Calculated properties

Formula & Symmetry & Case & Theory & Remark & Result & experiment \\
\hline
SnWMoTe6 & Cm & - & r²SCAN+rVV10 & - & DOS within ~0.2 eV of E_F 0.323 states/eV per atom & - \\
Ag2CuPbTe4 & I-42m, no. 121 & - & SevenNet-l3i5 (machine-learned potential) & - & Voigt–Reuss–Hill shear modulus 6.34 GPa; VRH Young's modulus 17.80 GPa; elastic stiffness c11 33.96 GPa; elastic stiffness c12 26.48 GPa; elastic stiffness c13 30.01 GPa; elastic stiffness c33 42.16 GPa & - \\
TiTaW2Mo4 & R-3m, no. 166 & - & WC & doubtful: it includes the strain energy of another functional's geometry & heat of formation -0.1 eV atom⁻¹ & - \\
AlGa2AsO7 & Cm, no. 8 & - & r²SCAN+D3(BJ) & doubtful: it includes the strain energy of another functional's geometry & heat of formation -2.1 eV atom⁻¹ & - \\
Al2In2N2PAs & Pmm2 & +2% biaxial strain in the (100) plane, other dimensions held & HSE06 & - & computed band-gap energy 0.0 eV & - \\
Ni2CuIn3 & Cmmm, no. 65 & - & MACE-MPA-0 (machine-learned potential) & - & softest optical mode frequency at q = 0 (negative if unstable) 60.89 cm⁻¹ & - \\
Mg2InHf3Ir6 & Immm, no. 71 & - & LDA & - & DOS within ~0.4 eV of E_F 0.275 states/eV per atom & - \\
Na2PtO2 & P-3m1 & - & vdW-DF & - & V/N 17 Å³ per atom & Na2PtO2 (Immm): volume = 13.71 Å³/atom (diffraction) \\
VSn2S3Se3 & R3 & +2.4% biaxial strain in the (0001) plane & rev-vdW-DF2 & - & DOS within ~0.2 eV of E_F 0.325 states/eV per atom; strain energy E_s 8.970 meV/atom; ⟨σ_∥⟩ (tension positive) 2.456 GPa & - \\
CaMgTl2Cl6 & R-3 & - & GAM & without LO-TO splitting & top zone-centre optical mode 261 cm⁻¹ & - \\
La2ZnSi & Fm-3m, no. 225 & - & WC & - & DOS within ~0.2 eV of E_F 0.703 states/eV per atom; average Fermi velocity 3.605 10⁵ m/s & - \\
CuInAl3GaO8 & R3m & -1% biaxial strain in the (0001) plane & HSE06 & - & lattice parameter a 5.753 angstrom; c 14.64 angstrom; ρ_calc 5.425 g/cm^3; average distance from each atom to its closest neighbor 1.924 angstrom; smallest first-neighbour distance of oxygen 1.883 angstrom; maximum first-shell O–neighbour separation r_max 2.038 angstrom & - \\
AgCuGa2Se4 & I-4, no. 82 & at 4 GPa & PBEsol & without LO-TO splitting & top zone-centre optical mode 268 cm⁻¹ & - \\
antiperovskite Ti3AlC & - & +1.2% biaxial strain in the (001) plane & HSE03 & - & DOS within ~0.2 eV of E_F 0.498 states/eV per atom; strain energy E_s 5.017 meV/atom; ⟨σ_∥⟩ (tension positive) 4.477 GPa & - \\
L12 Pt3Ni & Pm-3m & +4.5% shear strain between [110] and [001] & r2SCAN & - & computed band-gap energy 0.0 eV & - \\
InGeSbSe4 & R3m, no. 160 & - & optB88-vdW & - & V/N 27 Å³ per atom & - \\